Computed values

crystal; symmetry; case; measured; method; remark; result
CoNi2Si6(11-20) surface; P-3m1; 7.6 Å film; -; GGA-PBE; -; "mean distance to the closest neighbouring atom 2.325 Å; geometric slab thickness excluding atomic radii 5.845 Å; minimum nearest-neighbour distance 2.302 Å"
IrTe2; Pa-3; neutral Te-on-Ir antisite, 24-atom cell, Te-rich; -; optB88-vdW; doubtful: it includes the strain energy of another functional's geometry; defect formation enthalpy ΔH_f 2.93 eV
Pb2SeTe(001) surface; P-1; 14.5 Å film; -; PET-OMat-S (machine-learned potential); -; E_surf 0.25 J/m^2
SnPtS4; C2/m; -; -; rev-vdW-DF2; -; computed E_g (direct) 1.225 eV
AgCuClBr(11-20) surface; P3m1; 6.0 Å film; -; GGA-PBEsol; -; "mean distance to the closest neighbouring atom 2.371 Å; geometric slab thickness excluding atomic radii 4.327 Å; minimum nearest-neighbour distance 2.268 Å"
ZrSnS4; P3m1; -; -; HSE06 hybrid DFT; -; "computed widest band gap in the vicinity of the Fermi level 1.702 eV; computed HOMO-LUMO energy gap ΔE_HL 1.702 eV"
TiPd2Ag; Pmmn; -; -; optB88-vdW; -; DOS within ~0.2 eV of E_F 0.620 states/eV per atom
Al7P3As2Sb2; R3m; neutral missing Sb atom (site 1 of 2), 56-atom cell; -; r2SCAN meta-GGA; -; computed HOMO-LUMO energy gap ΔE_HL 0.000 eV
NbSe2; P6_3/mmc; isolated sheet, 2 layers; NbSe2 (P63/mmc): work function = 5.9 eV; DFT-LDA; -; work function Φ 5.83 eV
HfSnS4; P3m1; P at the S position (site 1 of 4), 1 in 16; -; HSEsol; -; "computed widest band gap in the vicinity of the Fermi level 1.189 eV; computed HOMO-LUMO energy gap ΔE_HL 0.000 eV"
GaAlPSb; R3m; O at the P position, 1 in 7; -; GGA-PBEsol; -; energy of substitution -1.01 eV
Nb2CP; P6_3/mmc; -; -; DFT-LDA; -; DOS within ~0.2 eV of E_F 0.324 states/eV per atom
GeSb(001) surface; Fm-3m; 14.3 Å film; -; GGA-PBEsol; -; "mean distance to the closest neighbouring atom 2.772 Å; geometric slab thickness excluding atomic radii 11.38 Å; minimum nearest-neighbour distance 2.726 Å"
InGa3Se2S2; P3m1; Pb substituting for Ga (next to 1 In and 3 Se), 1 in 12; -; PBE+D3(BJ); doubtful: the moment doesn't fit the electron count, so bands are partly filled on this k-mesh; "computed widest band gap in the vicinity of the Fermi level 0.224 eV; computed HOMO-LUMO energy gap ΔE_HL 0.000 eV"
SnSiGe2; Pmm2; neutral Li interstitial, 32-atom cell, from the pure elements; -; GGA-PBEsol; doubtful; defect formation enthalpy ΔH_f -0.18 eV
SnGe2N4; P2_1/m; -; -; RPBE; doubtful: it includes the strain energy of another functional's geometry; formation energy from the elements 0.31 eV per atom
cotunnite-type CaH2; -; Sc at the Ca position, 1 in 8; -; GGA-PBE; -; energy of substitution 0.89 eV
BiSb3Se6; -; Ti at the Sb position (site 1 of 3) in a sheet, 1 in 6; -; r2SCAN meta-GGA; -; "net spin magnetic moment per cell 1 μ_B; maximum site-projected spin moment 0.880 μ_B"
Al5AsP4; Cm; -; -; GGA-PBEsol; -; "a-axis lattice constant 6.750 Å; cell parameter along the b axis 3.910 Å; lattice constant c 16.07 Å; crystal density 2.639 g cm⁻³; mean distance to the closest neighbouring atom 2.377 Å; average bond length from P to its 4 closest atoms 2.380 Å"
CdZn4Se5(100) surface; I-4m2; 8.2 Å film; -; DFT-LDA; -; electron affinity (EA) 4.14 eV
Ga5Sb4Bi(11-20) surface; R3m; 8.9 Å film; -; GGA-PBE; -; ionization potential (IP) 4.43 eV
TaMo3N4(10-10) surface; P-3m1; 4.9 Å film; -; GGA-PBEsol; -; work function Φ 4.40 eV
O3-type NaCrS2; R-3m; (11-20) surface, 5.3 Å film; -; GGA-PBEsol; -; work function Φ 3.81 eV
rutile GeO2; P42/mnm; -; band gap = 4.68 eV (rutile); PBE0@PBE; -; computed band gap 4.30 eV
NiPt5GeSi5; Pm; -; -; GGA-PBE; -; computed band gap 0.00 eV
silver subfluoride (Ag2F); P-3m1; (10-10) surface, 7.6 Å film; -; GGA-PBEsol; -; DOS within ~0.2 eV of E_F 0.157 states/eV per atom
InGaS3; Cm; Cd substituting for In (6-fold site), 25% Cd; undoped InGaS3 (P61): band gap = 2.73 eV (imaging spectroscopic ellipsometry); HSE06@PBE; -; "computed widest band gap in the vicinity of the Fermi level 1.102 eV; computed HOMO-LUMO energy gap ΔE_HL 1.102 eV; net spin magnetic moment per cell 1 μ_B; maximum site-projected spin moment 0.301 μ_B"
1T-NbS2; -; neutral H interstitial, under +1% of biaxial strain in the (0001) plane, 27-atom cell, Nb-rich; -; r2SCAN meta-GGA; doubtful: it includes the strain energy of another functional's geometry; defect formation enthalpy ΔH_f -0.04 eV
FeCo2Pt(110) surface; Pmmm; 6.3 Å film; -; GGA-PBE; doubtful: it includes the strain energy of another functional's geometry; E_surf 2.09 J/m^2
2H-InAs(10-10) surface; -; 15.1 Å film; InAs (F-43m): surface energy = 0.43 J/m² (single crystal, (110) face, indentation); GGA-PBE; -; E_surf 0.39 J/m^2
SnSSe; Cm; -; -; DFT-LDA; doubtful; conduction-band effective mass 0.30 m0
Ta2MoCo9(0001) surface; R-3m; 18.4 Å film; -; GGA-PBEsol; -; computed band gap 0.00 eV